SnBiBr (P3m1) / optB88-vdW / average band velocity magnitude at EF 3.597 10⁵ m/s
ZnNi2Mn (Pmmm) / PBE / magnetic moment 1.09 Bohr magnetons per atom
Fe2Co2BC (Pm) / PBEsol / cell parameter a 4.355 Å / unit cell dimension b 2.840 Å / cell length c 4.471 Å / mass density 7.577 g/cc / mean nearest-neighbour distance 1.888 Å / cell angle beta (conventional cell) 90.76 °
NaMgBi (P4/nmm) / r2SCAN / mean atomic volume 28.9 Å^3/atom
Ga2Al3P4As (R3m) / GFN1-xTB (tight binding) / lowest zone-center optical phonon frequency (negative if imaginary) 44.30 cm⁻¹
titanium arsenide (F-43m) / PBE / average DOS within approximately ±0.2 eV of the Fermi level 1.066 states/eV per atom / average band velocity magnitude at EF 2.668 10⁵ m/s / GH 4.67 GPa / polycrystalline Young's modulus (Hill) 13.73 GPa / energy per atom referenced to the P63/mmc structure 642.4 meV/atom / isotropic Poisson ratio (VRH) 0.469
Ni2Zr (Fd-3m), at 3 gigapascals / LDA / average DOS within approximately ±0.2 eV of the Fermi level 1.036 states/eV per atom
Ga2Sc2YN5 (Imm2), [001] axis strained uniaxially by -0.8% / PET-OMAD-S+D3(BJ) (machine-learned potential) / mean atomic volume 10.9 Å^3/atom
In2NSb (R3m) / r2SCAN (remark: doubtful) / average band velocity magnitude at EF 5.009 10⁵ m/s
ordered Sn0.1Si0.4Ge0.5 (Cm), +1.5% strain along [010], no Poisson relaxation / PBEsol / mean nearest-neighbour distance 2.421 Å / d_min(Sn–first shell) 2.593 Å / d_max from Sn to its first coordination shell 2.630 Å
rutile germanium dioxide (P42/mnm) / PBEsol / compression modulus 231 GPa; vs experiment: bulk modulus = 259 GPa (single crystal, ultrasonics)
MoPAs (Cm) / r2SCAN / cell parameter a 8.799 Å / unit cell dimension b 3.249 Å / cell length c 7.627 Å / mass density 7.065 g/cc / mean nearest-neighbour distance 2.457 Å / cell angle beta (conventional cell) 119.5 °
PbCuCoMn (F-43m) / PBE / mean atomic volume 15.1 Å^3/atom
CrMoSr2O6 (P4/mmm) / r2SCAN (remark: not the ground state; doubtful) / calculated band gap Eg 0.00 eV
InY2N3 (Immm) / PBE (remark: doubtful) / directional harmonic mean hole mass ⟨1/mh*⟩⁻¹ 0.630 mₑ
magnesium tin nitride (P3m1) / r²SCAN+D3(BJ) (remark: doubtful: so small a gap may close between the k-points) / calculated band gap Eg 0.09 eV; vs experiment: MgSnN2 (alloy, Fm-3m): band gap = 2.3 eV
Ta3CN2 (Pmm2), [100] axis strained uniaxially by -1.6% / PBEsol / mean atomic volume 11.4 Å^3/atom
Al2B4N5P (Cm) / LDA / average DOS within approximately ±0.4 eV of the Fermi level 0.082 states/eV per atom
Al2RhIr (P4/mmm), (001) biaxial strain, ε = +1% / LDA / mean atomic volume 13.2 Å^3/atom
Al4PAsSb2 (I-4) / LDA / compression modulus 68 GPa
tetragonal hafnium oxide, +1.6% (001) biaxial strain, out-of-plane dimension fixed / PBE0@PBE / calculated band gap Eg 7.07 eV; vs experiment: unstrained HfO2 (monoclinic, P21/c): band gap = 6.0 eV (approximate)
SnCu4As10 (R3m) / PBE / mass density 5.376 g/cc / mean nearest-neighbour distance 2.413 Å / cell parameter a 7.897 Å / cell length c 19.25 Å / average distance from the As site to the atoms in its nearest-neighbour shell 2.418 Å
γ-cobalt orthosilicate, (110) biaxial strain, ε = +0.8% / PET-OMat-S (machine-learned potential) / strain energy per atom 1.275 meV/atom / half-trace of the in-plane stress tensor (compression negative) 2.562 GPa
Mo2N (I41/amd), +1% biaxial strain in the (001) plane / r2SCAN / calculated band gap Eg 0.00 eV; vs experiment: unstrained Mo2N (phase not stated): band gap = 0 eV (a metal, no gap)
TlAsGe2N4 (I-4) / PBEsol / average DOS within approximately ±0.2 eV of the Fermi level 0.678 states/eV per atom
CoGeH3 (Cmcm), at 4 gigapascals / LDA / mean atomic volume 7.5 Å^3/atom
RuAlLa (Imma) / LAK / average DOS within approximately ±0.2 eV of the Fermi level 0.608 states/eV per atom
CoPt3Ni2Cu6 (Pmm2), +2.4% biaxial strain in the (100) plane / PET-OMat-S (machine-learned potential) / strain energy per atom 12.57 meV/atom / half-trace of the in-plane stress tensor (compression negative) 6.534 GPa
GaInPAs (Pm), (100) biaxial strain, ε = +1.2% / PBEsol / cell parameter a 5.677 Å / unit cell dimension b 4.116 Å / cell length c 8.272 Å / mass density 4.990 g/cc / mean nearest-neighbour distance 2.435 Å / d_min(In–first shell) 2.538 Å
GaPtLi2 (F-43m) / LDA / mean atomic volume 12.9 Å^3/atom; vs experiment: volume = 13.97 Å³/atom (diffraction)
AlBaGeH (P3m1) / PBEsol / calculated band gap Eg 0.67 eV
ordered PtGe0.25Si0.75 (Pm), +1.6% strain along [010], no Poisson relaxation / CHGNet 0.3.0 (machine-learned potential) (remark: doubtful: it relaxed to a cell whose proportions differ from the given one's by over 8%) / strain energy per atom 1.588 meV/atom / stress along the uniaxial loading direction (positive for tension) 2.291 GPa